crystal & symmetry & system & theory & remark & result & experiment \\
\hline
CoGa2Al6 & Immm & (001) surface, 12.5 Å film & r²SCAN & - & mean nearest-neighbour distance 2.428 Å; extent of the slab's atomic coordinates along the surface normal 10.73 Å; minimum interatomic distance 2.338 Å & - \\
triclinic Y2Ta2C3 & P-1 & - & HSE03 & - & DOS within ~0.4 eV of EF 0.344 states/eV per atom & - \\
In2Al3PAs4 & R3m & neutral As vacancy (next to 4 In), 40-atom cell, from the pure elements & AM05 & doubtful: it includes the strain energy of another functional's geometry & ΔEf 2.08 eV & - \\
monoclinic Hf2Pt2S3Se5 & Cm & - & LDA & doubtful: it includes the strain energy of another functional's geometry & formation energy from the elements -0.86 eV/atom & - \\
tetragonal Hf4FePt & P4/mcc & - & r²SCAN+rVV10 & - & atomic volume 18.8 Å^3/atom & - \\
rhombohedral In7AsSb6 & R3m & neutral point defect V(Sb) (site 5 of 6), 42-atom cell, from the pure elements & PBEsol & - & ΔEf 2.13 eV & - \\
monoclinic WMo4Se10 & Cm & 2D slab, 2 layers & rVV10 & - & computed electronic band gap 1.13 eV & bulk Mo0.8W0.2Se2 (alloy, P63/mmc): smallest direct gap 1.55 eV (single crystal, 300 K, A exciton transition energy, exciton binding not added, piezoreflectance) \\
I & P2/c & - & r²SCAN+D3(BJ) & - & computed largest spacing between adjacent energy levels near the Fermi level 0.872 eV; computed electronic gap between occupied and empty levels 0.872 eV & I (Cmce): band gap 1.3 eV \\
monoclinic Rh4Co & C2/m & - & HSE06 & - & DOS within ~0.4 eV of EF 0.763 states/eV per atom; spin polarization ratio near the Fermi energy 1.71 %; highest spin magnetic moment among all atomic sites 2.401 μB & - \\
BaRh2In9 & P6/mmm & - & r²SCAN & - & lattice parameter a 8.894 Å; c 4.314 Å & - \\
tetragonal MgMnPd6 & I4mm & neutral point defect Mn(Mg), 32-atom cell & HSE12s & - & highest spin magnetic moment among all atomic sites 4.604 μB & - \\
tetragonal Mg2CdHgTe4 & I-4 & point defect Sb(Te), 1 in 16 & PBEsol & doubtful: the moment doesn't fit the electron count, so bands are partly filled on this k-mesh & total magnetization of the cell 0.773 μB; highest spin magnetic moment among all atomic sites 0.184 μB & - \\
monoclinic Ca2Ta2O7 & C2/m & - & r²SCAN+D3(BJ)-ATM & - & computed largest spacing between adjacent energy levels near the Fermi level 5.160 eV; computed electronic gap between occupied and empty levels 5.160 eV & - \\
Y4SiAsS2 & P2/m & - & LDA & doubtful & DOS within ~0.4 eV of EF 0.237 states/eV per atom & - \\
tetragonal TiNbMnRu & P4mm & point defect Re(Mn), 1 in 8 & r²SCAN+rVV10 & - & DOS within ~0.4 eV of EF 0.319 states/eV per atom & - \\
rhombohedral ScZr4Se8 & R-3m & neutral point defect V(Se) (4-fold site), 26-atom cell, from the pure elements & HSE06 & doubtful: it includes the strain energy of another functional's geometry & ΔEf 3.96 eV & - \\
γ-Ti3O5 & - & point defect Se(O) (site 1 of 3), 1 in 20 & PBEsol & doubtful: the average over energy may be far from the value at the Fermi level itself, and can even change the other way & DOS within ~0.4 eV of EF 0.681 states/eV per atom & - \\
monoclinic Mo3Al8(100) & C2/m & 13.5 Å film & PBEsol & - & computed electronic band gap 0.00 eV & - \\
Fe3Al2 & Fdd2 & (100) surface, 6.4 Å film & MEAM (force field) & doubtful: the cells may differ in a second way, such as a distortion that only some of them made, so their differences needn't come from the stated change & γ_surf 1.59 J m-2 & - \\
orthorhombic ScPtGe & Pnma & neutral point defect Pt(i), 24-atom cell, from the pure elements & SOGGA & doubtful: it includes the strain energy of another functional's geometry & ΔEf 1.29 eV & - \\
tetragonal Cu4MnSe4(001) & I-42m & 16.7 Å film & BLYP & - & net magnetic moment μ 0.33 μB/atom & - \\
SrNiF4 & - & (010)-oriented slab, about 7 Å thick (on the ordered crystal's own axes), with Br for the outermost F & BEEF-vdW & - & net magnetic moment μ 0.33 μB/atom & - \\
monoclinic Mg3Sc4Se8 & C2/m & point defect Co(Mg) (site 1 of 2), 1 in 6 & r²SCAN & - & DOS within ~0.4 eV of EF 0.235 states/eV per atom & - \\
orthorhombic LaCuPdSb2 & Cmme & point defect Bi(Sb) (4-fold site), 1 in 12 & r²SCAN & - & DOS within ~0.4 eV of EF 0.387 states/eV per atom & - \\